Zr$_3$N$_2$O$_3$ (space group Cmcm), under uniaxial strain of +1% in the [001] direction / PET-OMAD-S (machine-learned potential) / energy relative to the unstrained structure: 1.098 meV atom⁻¹ / σ (uniaxial, tension positive): 2.445 GPa
Mo$_3$NbS$_8$ (space group Pmm2) / DFT-LDA / N(E) within ~0.4 eV of E$_F$: 0.237 states/eV per atom
In4PAs2Sb (space group Pmm2) / MACE-MPA-0 (machine-learned potential) (remark: without LO-TO splitting) / maximum zone-center phonon frequency (no LO-TO splitting): 283 cm⁻¹
NiPdSi$_2$ (space group Pmn2$_1$), (010) in-plane biaxial strain of +1% / DFT-LDA / unit-cell edge length a: 3.425 Å / b lattice parameter: 5.283 Å / lattice parameter c: 5.831 Å / density: 6.966 g/cm3 / average nearest-neighbour interatomic distance: 2.328 Å / shortest Pd–neighbor distance in the first coordination shell: 2.319 Å
Ti$_3$ZrSi$_2$Ge$_2$ (space group Pm), (010) in-plane biaxial strain of +0.8% / r2SCAN meta-GGA / d$_{max}$ from Zr to its first coordination shell: 3.010 Å / ε$_{zz}$ (z normal to the (010) plane): -0.531 %
CrTi$_2$N$_3$ (space group P$\bar{3}$m1), under uniaxial strain of +3% in the [0001] direction / SevenNet-0 (machine-learned potential) / volume: 9.7 Å³ per atom
In$_2$Ni (space group P$\bar{3}$m1) / GGA-PBE (remark: without LO-TO splitting) / maximum zone-center phonon frequency (no LO-TO splitting): 194 cm⁻¹
NaCl-type indium phosphide / GGA-PBEsol / volume: 20.3 Å³ per atom; vs lab value: InP (F-43m): volume = 25.41 Å³/atom (diffraction)